{"compound": "Sn3Ge5", "space_group": "Pm", "system": "+1% biaxial strain in the (001) plane", "method": "PBEsol", "D(E) averaged from about 0.2 eV below to about 0.2 eV above EF [states/eV per atom]": 0.124, "energy relative to the unstrained structure [meV/atom]": 1.631, "half-trace of the in-plane stress tensor (compression negative) [GPa]": 1.058}
{"compound": "Mg2 O4 Si1", "space_group": "P-3m1", "experimental value": "Mg2 O4 Si1 (forsterite, Pnma): optical gap = 7.5 eV (single crystal, onset of absorption, possibly excitonic, band gap may be higher, optical transmission)", "method": "HSE06+D3(BJ)", "calculated band gap [eV]": 6.59}
{"compound": "Zn2SnSiO6", "space_group": "R3", "method": "MACE-MPA-0 (machine-learned potential)", "E_f [eV/atom]": -1.93}
{"compound": "ordered Sn0.125Ge0.875", "space_group": "P3m1", "method": "PBE", "volume per atom [Å³/atom]": 25.4}
{"compound": "Al10 Cr1 Ta1", "space_group": "P312", "method": "PBEsol", "crystal density [g cm⁻³]": 4.560, "mean NN distance [angstrom]": 2.715, "length of lattice vector a [angstrom]": 4.891, "length of lattice vector c [angstrom]": 8.837, "average Cr-site bond length (12 nearest neighbors) [angstrom]": 2.754}
{"compound": "Nb1 O8 Ta2 Ti1", "space_group": "Immm", "system": "uniaxially strained by +2% along [100]", "method": "PBEsol", "D(E) averaged from about 0.4 eV below to about 0.4 eV above EF [states/eV per atom]": 0.569, "energy relative to the unstrained structure [meV/atom]": 2.806, "uniaxial stress σ (positive in tension) [GPa]": 3.977}
{"compound": "HfZrO4", "space_group": "P-4m2", "system": "-2% uniaxial strain along [001]", "method": "GW (G0W0@LDA)", "calculated lowest direct bandgap [eV]": 5.981}
{"compound": "Al1 B1 P2", "space_group": "P-4m2", "method": "PET-OMAD-S (machine-learned potential)", "minimum optical phonon frequency ω_min at the Γ point (imaginary modes negative) [cm-1]": 169.0}
{"compound": "Ba1 Bi1 Na1 O6 Zr1", "space_group": "F-43m", "system": "-0.5% isotropic strain within the (001) plane", "method": "PBEsol", "remark": "doubtful", "CBM effective mass [m_e]": 0.34}
{"compound": "LiCrP2O7", "space_group": "P21", "experimental value": "volume = 11.38 Å³/atom (296 K, diffraction)", "method": "PBE+U", "volume per atom [Å³/atom]": 12.0}
{"compound": "delafossite AgInO2", "space_group": "R-3m", "method": "r²SCAN+rVV10", "shear modulus (VRH average) [GPa]": 29.32, "E_Hill [GPa]": 81.87, "elastic stiffness constant C11 [GPa]": 184.8, "elastic stiffness constant C12 [GPa]": 78.96, "elastic stiffness constant C13 [GPa]": 92.06}
{"compound": "Cu2FeGeSe4", "space_group": "I-42m", "method": "HSE06", "magnetization M [Bohr magnetons per atom]": 0.00}
{"compound": "ZrSnS3Se", "space_group": "P3m1", "system": "on the lattice of TiSnS3Se", "method": "r2SCAN", "calculated band gap [eV]": 0.32}
{"compound": "Al2 As1 N1", "space_group": "P3m1", "method": "PBE", "E_f [eV/atom]": -0.51}
{"compound": "Na5Cl3Br2", "space_group": "Immm", "method": "PBEsol", "calculated lowest direct bandgap [eV]": 4.220}
{"compound": "BAl2AsSb2", "space_group": "P3m1", "method": "PET-OMAD-S (machine-learned potential)", "E_f [eV/atom]": 0.06}
{"compound": "ordered W0.75Mo0.25Si2", "space_group": "Cmmm", "system": "+1% biaxial strain parallel to (100), zero out-of-plane strain", "method": "r2SCAN", "energy relative to the unstrained structure [meV/atom]": 4.989, "half-trace of the in-plane stress tensor (compression negative) [GPa]": 5.907}
{"compound": "In1 N3 Sc2", "space_group": "P-3m1", "system": "uniaxially strained by -2% along [0001]", "method": "PBE", "CBM effective mass [m_e]": 0.54}
{"compound": "Cd2 Cr1 Pt2 V1", "space_group": "R3m", "method": "PET-OMat-S (machine-learned potential)", "remark": "not the ground state", "shear modulus (VRH average) [GPa]": 12.31, "E_Hill [GPa]": 35.52, "elastic stiffness constant C11 [GPa]": 118.3, "elastic stiffness constant C12 [GPa]": 85.18, "elastic stiffness constant C13 [GPa]": 100.7, "elastic stiffness constant C33 [GPa]": 143.4}
{"compound": "Ge1 Ir1 Pd1 Si1", "space_group": "Pm", "system": "+2.4% biaxial strain parallel to (100), zero out-of-plane strain", "method": "revPBE", "D(E) averaged from about 0.2 eV below to about 0.2 eV above EF [states/eV per atom]": 0.170}
{"compound": "Mo1 S2", "system": "sheet", "method": "HSE06@PBE", "conduction band minimum below the vacuum level [eV]": 3.89}
{"compound": "GeSi2N4", "space_group": "R3m", "system": "+1.5% uniaxial strain along [0001]", "method": "HSE03", "calculated lowest direct bandgap [eV]": 3.528}
{"compound": "Cd3 S1 Se2", "space_group": "Imm2", "method": "SevenNet-0 (machine-learned potential)", "volume per atom [Å³/atom]": 28.7}
{"compound": "Ge2 Pb1 S3", "space_group": "Immm", "method": "r²SCANh", "calculated lowest direct bandgap [eV]": 0.462}